Within PBE+D3(BJ), TaSTe (space group P-6m2) is found to have a mean atomic volume of 21 Å³ per atom.
InN (space group F-43m) (-1.5% uniaxial strain along [110]) was studied in PET-OMat-S (machine-learned potential), where its mean atomic volume equals 16 Å³ per atom. Measurements on unstrained InN (P63mc) find a volume of 15.39 Å³/atom (diffraction).